Computed values

r2SCAN+rVV10 predicts that Mn4Se3S (Pmm2) has a mean atomic volume of 18.8 Å³ per atom.
DFT (r2SCAN) predicts that TaH$_{2}$ (tantalum dihydride) (Fm$\bar{3}$m, cubic) (no spin) has a mean atomic volume of 7.6 Å³ per atom.
DFT-PBE predicts that ThMoB$_{2}$ (Pnma, orthorhombic) has a mean atomic volume of 14.2 Å³ per atom.
DFT (r2SCAN) predicts that Y2AuIn (Fm-3m) has a mean atomic volume of 25.0 Å³ per atom.
hybrid DFT (HSE06) predicts that wolframite InTaO4 (P2/c) has a mean atomic volume of 12.1 Å³ per atom. Measurements on it find a volume of 11.98 Å³/atom (diffraction).
rev-vdW-DF2 gives BaAlSi (P$\bar{6}$m2, hexagonal) a mean atomic volume of 27.3 Å³ per atom.
DFT-PBE gives Pt$_{4}$Ag$_{4}$Cd (I4/mmm, tetragonal) a mean atomic volume of 16.9 Å³ per atom.
r2SCAN+rVV10 predicts that SbPSe$_{3}$ (R3m, rhombohedral) has a mean atomic volume of 23.9 Å³ per atom.
DFT (r2SCAN) predicts that CaGa2Br5Cl (P212121) has a mean atomic volume of 31.4 Å³ per atom.
DFT (r2SCAN) gives Na2(N3)Cl (C2/m) a mean atomic volume of 17.2 Å³ per atom.
r2SCAN+rVV10 gives PtIn$_{6}$Ga$_{2}$O$_{8}$ (Fm$\bar{3}$m, cubic) a mean atomic volume of 14.7 Å³ per atom.
DFT (r2SCAN) predicts that Sc$_{2}$SeI$_{2}$ (P$\bar{3}$m1, trigonal) has a mean atomic volume of 28.8 Å³ per atom.
DFT (r2SCAN) predicts that CrB-type nickel monoboride has a mean atomic volume of 7.9 Å³ per atom. As measured, it has a volume of 8.02 Å³/atom (diffraction).
r2SCAN+rVV10 gives Ag$_{2}$TeBr$_{6}$ (P$\bar{3}$1m, trigonal) a mean atomic volume of 29.6 Å³ per atom.
DFT (r2SCAN) predicts that Na$_{9}$Li$_{16}$Lu$_{6}$Ir$_{5}$ (P4mm, tetragonal) has a mean atomic volume of 23.9 Å³ per atom.
PBE0 gives Cs$_{8}$Hf$_{4}$AsF$_{21}$ (P3m1, trigonal) a mean atomic volume of 22.3 Å³ per atom.